Within HSE, AlSc2N3 (C2/m, monoclinic) is found to have a CBM effective mass of 0.33 mₑ.

Within HSE, NaLaZrO4 (P4/nmm) is found to have a theoretical direct gap E_g,dir of 5.020 eV.

BeGeP2 (I-42d) was studied in optPBE-vdW, where its theoretical bandgap energy equals 0.9 eV.

Within HSE06+BSE, argyrodite Li6PO5Cl is found to have a lowest direct exciton binding energy of 1.002 eV, an E_opt (first bright exciton) of 6.319 eV and a refractive index at 589 nm including excitonic effects of 1.720.

In2GaAl3Sb6 (P-4m2) was studied in DFT-LDA, where its average volume per atom equals 30 Å³ per atom.

Within r²SCAN, ordered Mg0.25Zn0.75Te (P3m1, trigonal) (remark: without LO-TO splitting) is found to have a highest optical phonon frequency at Γ of 282 cm⁻¹.

Within GGA-PBEsol, Pt9NiMn2 (P-3m1, trigonal) (+1.6% biaxial strain in the (0001) plane) (remark: without LO-TO splitting) is found to have a highest optical phonon frequency at Γ of 218 cm⁻¹.

Within r²SCAN, Ge5Sn3C6 (Cm) is found to have a crystallographic density D_x of 5.757 g/cm^3, an average distance from each atom to its closest neighbor of 1.909 Å, a b lattice parameter of 3.283 Å, a c-axis lattice parameter of 4.859 Å and an average distance from the Sn site to its first coordination shell of 2.282 Å.

Within MACE-MPA-0 (machine-learned potential), InSrBa2C (P4/mmm, tetragonal) (remark: doubtful: the cell is unstable against strain in DFT) is found to have a G_Hill of 14.64 GPa, a Young's modulus (Voigt–Reuss–Hill average) of 36.58 GPa, an elastic constant C11 of 41.97 GPa, an elastic constant C12 of 15.77 GPa, an elastic constant C13 of 13.56 GPa and an elastic constant C33 of 49.40 GPa.

Within r²SCAN, Sc3K3Se2STe3 (Cm, monoclinic) (+0.8% uniaxial strain along [100]) is found to have a total (electronic + ionic) dielectric constant of 14.

FeLaRa2O6 (Fm-3m, cubic) was studied in HSE (remark: not the ground state), where its crystallographic density D_x equals 8.164 g/cm^3, its average distance from each atom to its closest neighbor equals 2.147 Å, its a-axis length equals 8.455 Å and its mean Fe-site bond distance (CN = 6) equals 1.875 Å.

Within PET-OMat-S (machine-learned potential), ZnTa3 (Pm-3n, cubic) is found to have a formation energy of 0.1 eV atom⁻¹.

Within rev-vdW-DF2, ordered W0.5Mo0.5S2 (P-6m2, hexagonal) is found to have an average volume per atom of 18 Å³ per atom.

Within PET-OMAD-S (machine-learned potential), LiIrTe2 (P-3m1) (remark: without LO-TO splitting) is found to have a highest optical phonon frequency at Γ of 329 cm⁻¹.

MgZr2 (I4/mmm, tetragonal) was studied in GGA-PBEsol, where its theoretical bandgap energy equals 0.0 eV.

Within r²SCAN, SnCd3Te4 (I-42m, tetragonal) is found to have a crystallographic density D_x of 5.289 g/cm^3, an average distance from each atom to its closest neighbor of 2.879 Å, an a-axis length of 6.729 Å, a c-axis lattice parameter of 13.40 Å and a mean Cd-site bond distance (CN = 4) of 2.855 Å.

Within r2SCAN+rVV10, TaWNiCu (Pmmm) is found to have a DOS within ~0.2 eV of E_F of 0.709 states/eV per atom and an average Fermi velocity of 4.001 10⁵ m/s.

InGa2AlP4 (I-4) was studied in r²SCAN, where its average volume per atom equals 22 Å³ per atom.

InZnZrHf (I4/mmm, tetragonal) was studied in HSE, where its DOS within ~0.4 eV of E_F equals 0.624 states/eV per atom, its G_Hill equals 30.72 GPa, its Young's modulus (Voigt–Reuss–Hill average) equals 83.82 GPa, its Γ-point frequency of the computational cell's topmost phonon branch equals 205.3 cm⁻¹, its mixing energy relative to Zr2ZnIn and Hf2ZnIn in the P4/mmm structure equals -6.728 meV per atom and its Poisson's ratio ν_H in the Hill approximation equals 0.364.

CuPt2Co (Pmmm, orthorhombic) was studied in SevenNet-0 (machine-learned potential) (remark: without LO-TO splitting), where its highest optical phonon frequency at Γ equals 178 cm⁻¹.

Within GGA-PBEsol, Ti3N4 (R-3m, rhombohedral) (on the lattice of Hf3N4) is found to have a lowest zone-center optical phonon frequency (negative if imaginary) of -318.0 cm⁻¹.

Within DFT-LDA, BeK2GeTe4 (I-4, tetragonal) is found to have a theoretical direct gap E_g,dir of 1.309 eV.

As measured, WSrO4 (I41/a) has a refractive index of 1.8719 (at 589 nm, along c). Within r²SCAN, WSrO4 (R-3m, rhombohedral) is found to have a lowest zone-center optical phonon frequency (negative if imaginary) of -220.8 cm⁻¹, an ε_∞ (isotropic average) of 6.647, a mean long-wavelength refractive index of 2.578 and a n_e − n_o of -0.540.

Ru6Nb2B (Fm-3m, cubic) was studied in HSE, where its formation energy equals -0.4 eV atom⁻¹.

Within GGA-PBEsol, Bi2In3ScO4 (Amm2, orthorhombic) is found to have a formation energy of -1.3 eV atom⁻¹.

Within SevenNet-0 (machine-learned potential), CdCuAgSiSe4 (I-4, tetragonal) (+3.6% uniaxial strain along [110]) (remark: without LO-TO splitting) is found to have a highest optical phonon frequency at Γ of 356 cm⁻¹.

MoSiB4 (P6/mmm, hexagonal) was studied in rSCAN, where its formation energy equals 0.2 eV atom⁻¹.

Within vdW-DF2, Ag2BaSiTe3Se (Cm, monoclinic) is found to have an average volume per atom of 34 Å³ per atom.

Within DFT-LDA, NbAlO4 (I-4m2, tetragonal) (started as Imm2) is found to have a theoretical direct gap E_g,dir of 1.763 eV.

Zr3CdN4 (I4/mmm, tetragonal) was studied in GGA-PBEsol, where its elastic constant C33 equals 427.2 GPa, its elastic constant C44 equals 119.8 GPa, its Poisson's ratio ν_H in the Hill approximation equals 0.256, its longitudinal sound velocity v_l (polycrystalline) equals 7.453 km/s, its S-wave velocity of the polycrystalline material equals 4.266 km/s and its θ_D from the mean sound velocity equals 614.6 K.

Experimentally, unstrained MnPt (P4/mmm) has a volume of 14.66 Å³/atom (diffraction). Within r²SCAN, CuAu-I-type MnPt (+1.6% uniaxial strain along [001]) is found to have an average volume per atom of 15 Å³ per atom.

Cu3Ti-type SnCu3 (+4.5% shear strain between [010] and [100]) was studied in MACE-MPA-0 (machine-learned potential) (remark: without LO-TO splitting), where its highest optical phonon frequency at Γ equals 198 cm⁻¹.